Computed values

Experimentally, LiB3O5 (Pna21) has a = 8.511, b = 7.411, c = 5.173 Å (298 K, diffraction, on the paper's own axes). With r2SCAN+D4, we obtain for LBO (LiB3O5) (Pna21) a unit-cell parameter a of 8.338 Å, a b lattice parameter of 7.326 Å and a c-axis length of 5.179 Å.
When RbAuCl4 (C2/c) is measured, the volume is 29.33 Å³/atom (diffraction). Calculations on RbAuCl4 (C2/c) with GGA-PBEsol yield a V/N of 29.2 Å3/atom.
Experiment gives NbN (Fm-3m) a volume of 10.47 Å³/atom (diffraction). Calculations on cubic niobium nitride with r2SCAN+D3 yield a V/N of 10.6 Å3/atom.
Calculations on chromium gallium carbide (#194) with HSE yield an enthalpy of formation of 0.02 eV atom⁻¹.
When GaSb (F-43m) is measured, the band gap is 0.7 eV (zincblende, 300 K). Calculations on zinc-blende gallium antimonide (#216) with r2SCAN+D4 yield a calculated band gap of 0.51 eV.
With vdW-DF-cx, we obtain for CeIr2 (Fd-3m) a net magnetization of 0.00 μB/atom.
In experiments on Cu12Sb4S13 (I-43m), the volume is 19.00 Å³/atom (295 K, diffraction). Calculations on tetrahedrite Cu12Sb4S13 with GGA-PBE yield a V/N of 19.4 Å3/atom.
In the lab, RbTbSe2 (R-3m) shows a volume of 30.37 Å³/atom (153 K, diffraction). With GGA-PBEsol, we obtain for RbTbSe2 (rubidium terbium selenide) (#166) a V/N of 29.8 Å3/atom.
With PBE0, we obtain for matlockite-type lead fluorobromide an enthalpy of formation of -1.74 eV atom⁻¹.
Measurements on Tl2TeI6 (P21/c) find a = 7.765, b = 8.174, c = 13.756 Å (X-ray powder diffraction, on the paper's own axes). Calculations on Tl2TeI6 (#14) with MS2 yield a unit-cell parameter a of 7.779 Å, a b lattice parameter of 8.589 Å, a c-axis length of 13.553 Å and an interaxial angle β of 124.36 °.
Calculations on filled skutterudite Fe4LaSb12 with r2SCAN+rVV10 yield a binding energy per atom relative to free atoms of 3.54 eV atom⁻¹.
As measured, TlAgTe2 (phase not stated) has a band gap of 0.6 eV. Calculations on TlAgTe2 (I-4m2) with r2SCAN0 yield a calculated band gap of 0.00 eV.
Calculations on WNa3O4Cl (#129) (at the r2SCAN geometry) with HISS yield a calculated minimum direct energy gap of 7.12 eV.
Experiment gives CuPbAsS3 (Pmn21) a volume of 22.49 Å³/atom (diffraction). Calculations on seligmannite (CuPbAsS3) with r²SCAN yield a V/N of 23.1 Å3/atom.
Calculations on spinel zinc thiochromite (#227) with r2SCANh yield a C33 of 148 GPa, a C44 of 58.1 GPa and a C66 of 58.1 GPa.
With HSE, we obtain for La2ZrS5 (lanthanum zirconium sulfide) (#62) a calculated minimum direct energy gap of 1.85 eV.